Crystal & Symmetry & Theory & Mean atomic volume [Å³/atom] & expt. \\
\hline
CuZn2AlSe4 & I-42m, no. 121 & r2SCAN meta-GGA & 22.2 & - \\
PtGa2Br8 & C2/m, no. 12 & r²SCAN+rVV10 & 31.2 & - \\
VMnGe2 & P2_1, no. 4 & r2SCAN meta-GGA & 14.4 & - \\
RbGd3O4F2 & P-3m1 & r²SCAN+rVV10 & 15.8 & - \\
Na4BaP2 & R-3m, no. 166 & LAK & 25.1 & - \\
Ti2SbP & P63/mmc & r2SCAN meta-GGA & 18.0 & - \\
ordered Ba2.5Ca0.5SiO5 & C2, no. 5 & r2SCAN meta-GGA & 16.6 & - \\
RbTiCl3 & C2/m, no. 12 & r²SCAN+U+rVV10 & 26.5 & - \\
YCo3Zn2 & P6/mmm, no. 191 & DFT (PBE) & 14.8 & - \\
Yb2Zn3Ge3 & C2/m, no. 12 & r2SCAN meta-GGA & 19.2 & - \\
MnPtGa4 & P42/mmc & r2SCAN meta-GGA & 17.0 & - \\
LiCa2Os3 & P6_3/mmc, no. 194 & r2SCAN meta-GGA & 18.0 & - \\
Lu2WO6 & P312, no. 149 & r2SCAN meta-GGA & 12.9 & Lu2WO6 (P2/c): volume 11.96 Å³/atom (300 K, diffraction) \\
Li2CdSn & Fm-3m, no. 225 & r2SCAN meta-GGA & 18.6 & - \\
CuMnO3 & R3c, no. 161 & r2SCAN meta-GGA & 9.5 & - \\
MgMnS2 & P222_1, no. 17 & r2SCAN meta-GGA & 17.5 & - \\
MnMoCl6 & C2, no. 5 & r2SCAN meta-GGA & 25.5 & - \\
MnP4 & C2/c & r2SCAN meta-GGA & 14.9 & MnP4 (P-1): volume 14.61 Å³/atom (diffraction) \\
FrSrSb & P4/nmm, no. 129 & r²SCAN+rVV10 & 48.0 & - \\
FeVO4 & Cmcm & r²SCAN+U+rVV10 & 11.8 & volume 11.86 Å³/atom (diffraction) \\
Ca5IrGe2 & Fmmm, no. 69 & r2SCAN meta-GGA & 26.5 & - \\
Cu2NiTiO4 & P2/m, no. 10 & r²SCAN+U & 11.2 & - \\
ordered Na0.5Li0.5BaH3 & P4mm, no. 99 & r2SCAN meta-GGA & 16.2 & - \\
ZrMnSbN & P4/nmm, no. 129 & r²SCAN+rVV10 & 18.1 & - \\